In experiments on Os (P63/mmc), the volume is 13.98 Å³/atom (diffraction). With DFT (r2SCAN), we obtain for osmium (Os) (P6_3/mmc) an atomic volume of 14.0 Å3/atom. With vdW-DF-cx, we obtain for CdZrO2Br2 (P4mm) (remark: doubtful: it includes the strain energy of another functional's geometry) a formation energy from the elements of -2.27 eV atom⁻¹. Calculations on SrHgPI (Pmm2) (in the SrHgPBr lattice) with MACE-MPA-0 (machine-learned potential) yield a lowest zone-center optical phonon frequency (negative if imaginary) of -28.22 cm-1. Calculations on FeCoMnNi (Pmmm) (in the FeCoPtNi lattice) with DFT-PBEsol yield a mean nearest-neighbour (NN) spacing of 2.544 Å and an average distance from the Mn site to its 12 nearest neighbors of 2.564 Å. Calculations on Chevrel phase Mo6CaS8 (+0.8% [0001] uniaxial strain) with DFT-PBEsol yield a strain-induced change in total energy of 0.615 meV per atom and a stress along the uniaxial loading direction (positive for tension) of 1.441 GPa. Calculations on NaPb (R-3m) with DFT-PBEsol (remark: doubtful) yield a total-energy difference E − E_P4/mmm of 55.73 meV per atom. Calculations on RbCdCl3 (P63mc) with DFT (r2SCAN) yield a crystal density of 3.482 g/cm^3, a mean nearest-neighbour (NN) spacing of 2.829 Å, a lattice parameter a of 7.200 Å, a cell parameter along the c axis of 6.463 Å and an average distance from the Cl site to its 2 nearest neighbors of 2.637 Å. Calculations on HfTi2VO8 (P-4m2) (biaxial ε_∥ = +1.2%, (001) plane) with DFT-PBEsol yield a strain component in the direction normal to (001) of -1.600 %. With PBE+D3(BJ), we obtain for NbWS2Te2 (P3m1) (+2.4% uniaxial strain along [1-100]) an atomic volume of 21.6 Å3/atom. In experiments on SrFCl (P4/nmm), the volume is 19.74 Å³/atom (diffraction). With PW91, we obtain for PbFCl-type SrFCl an atomic volume of 20.2 Å3/atom. With MACE-MPA-0 (machine-learned potential), we obtain for CoNi2Ge6 (I4/mmm) (biaxial ε_∥ = -0.5%, (001) plane) a strain-induced change in total energy of 0.456 meV per atom and a mean biaxial stress (tension positive) of -0.937 GPa. With DFT-PBEsol, we obtain for Sn3GeSi8 (Cm) (+2% [010] uniaxial strain) a strain-induced change in total energy of 3.572 meV per atom and a stress along the uniaxial loading direction (positive for tension) of 2.365 GPa. With PET-MAD-S 1.6+D3(BJ) (machine-learned potential), we obtain for cubic barium zirconium oxide (Pm-3m) (+2.4% biaxial (110) strain at constant perpendicular cell length) a lowest zone-center optical phonon frequency (negative if imaginary) of 76.66 cm-1. Calculations on zinc-blende SnGe (P = 4.5 GPa) with DFT (LDA) (remark: without LO-TO splitting) yield a top zone-centre optical mode of 254 cm-1. With DFT (LDA), we obtain for MoAsI (P-6m2) (P = 1.5 GPa) an electronic density of states near the Fermi level (within about 0.2 eV) of 0.753 states/eV per atom. As measured, SiC (F-43m) has a Poisson's ratio of 0.17 (β), a microindentation hardness of 25.5 GPa (β), a longitudinal speed of sound of 11.2 km/s (cubic) and a Debye temperature of 1200 K (3C, 300 K). As measured, SiC (phase not stated) has a transverse speed of sound of 7.27 km/s. Calculations on β-carborundum with DFT-PBE yield a ν_VRH of 0.163, a calculated Vickers hardness (empirical relation) of 27.90 GPa, a longitudinal acoustic velocity (polycrystalline average) of 12.07 km s⁻¹, a transverse elastic wave velocity in the polycrystal of 7.658 km s⁻¹ and a Debye characteristic temperature from elastic data of 1143 K. With DFT (r2SCAN), we obtain for TiVO4 (Pmmm) (biaxial ε_∥ = -0.5%, (001) plane) a total magnetic moment per atom of 0.17 Bohr magnetons per atom. Calculations on W3Ni2Al4 (C222) (P = 2.5 GPa) with DFT-PBEsol yield a first-shell W bond distance (max.) of 3.100 Å and a volume strain ε_V of -1.285 %. Calculations on In2AlAsSb2 (Pm) (biaxial ε_∥ = +0.5%, (010) plane) with DFT-PBE yield an atomic volume of 32.2 Å3/atom. Calculations on Mg2Cr2Zr2O9 (P-3c1) with DFT (r2SCAN) yield a total magnetic moment per atom of 0.00 Bohr magnetons per atom. With DFT-PBE, we obtain for MgIr2O4 (Fd-3m) (remark: doubtful) a hole effective mass (harmonic mean over directions) of 6.279 m0. Calculations on beta-SnSe (Cmcm) (-2% uniaxial strain along [100]) with rev-vdW-DF2 yield a first-shell Se bond distance (max.) of 3.013 Å and an average lateral strain of 0.623 %. With MACE-MPA-0+D3(BJ) (machine-learned potential), we obtain for ScGaAl2O6 (R3) a G_H of 103.5 GPa, a Young's modulus (Voigt–Reuss–Hill average) of 266.4 GPa, a C11 of 384.8 GPa, a C12 of 167.2 GPa, a C13 of 119.7 GPa and a C33 of 312.4 GPa. Calculations on TiTaO4 (P-4m2) (P = 16 GPa) with DFT-PBEsol yield an atomic volume of 9.4 Å3/atom.